DFT results

With GGA-PBEsol, we obtain for Mn3B10 [C2/m] a mean atomic volume of 7.2 Å³ per atom.
Calculations on SnAu5K4 [Cm] (non-spin-polarized) with r²SCAN yield a formation enthalpy of -0.35 eV/atom.
With GGA-PBE, we obtain for GdOF (gadolinium oxyfluoride) [Pnma] a largest site-resolved magnetic moment of 6.80 μ_B, a magnetization of 0.00 T and an energy gain of the FM state over the most stable alternative spin configuration of -4 meV per magnetic atom.
Calculations on Fe4Ni5S8 [F-43m] with r²SCAN yield a formation enthalpy of -0.48 eV/atom.
With r2SCAN+rVV10, we obtain for Fe3Se4Br [Pmn21] a theoretical density of 4.73 g/cm^3 and a cohesive energy of 3.73 eV/atom.
Calculations on UYSe5 [P42mc] with r²SCAN yield a magnetic moment of 0.26 μB per atom.
Calculations on SnF4 (tin(IV) fluoride) [I41/amd] with r2SCAN+rVV10 yield a formation enthalpy of -2.68 eV/atom. When SnF4 (I4/mmm) is measured, the formation enthalpy is -1188 kJ/mol (298.15 K).
With r²SCAN, we obtain for CaFeOS [P63mc] a mean atomic volume of 17.0 Å³ per atom. In the lab, CaFeOS (P63mc) shows a volume of 17.29 Å³/atom (293 K, diffraction).
Calculations on BaPd2Sb2 [P4/nmm] with r2SCAN+rVV10 yield a magnetic moment of 0.00 μB per atom.
With PBE linear response, mean field, we obtain for Sr2MnReO6 [I4/mmm] (transition: Curie) a MFA Curie temperature from linear-response J_ij of 843 K.
Calculations on layered perovskite cesium antimony bromide with r²SCAN yield a magnetic moment of 0.00 μB per atom.
With r²SCAN, we obtain for CaLi2F4 [Cmcm] a bulk modulus B_0 of 68 GPa.